## Cd1 Ga1 Sm1(10-10) in P-62m
r²SCAN results
γ<sub>surf</sub>: 1.33 J/m^2

## Al4 Mg1 Sm1 in F-43m
the Hubbard-I limit (on PBEsol, with multiplets scaled to measurement) results
valency of the f-element ion within the Hubbard-I approximation: 3
energy to transfer an electron from the valence band to the f shell (Hubbard-I): 1.1 eV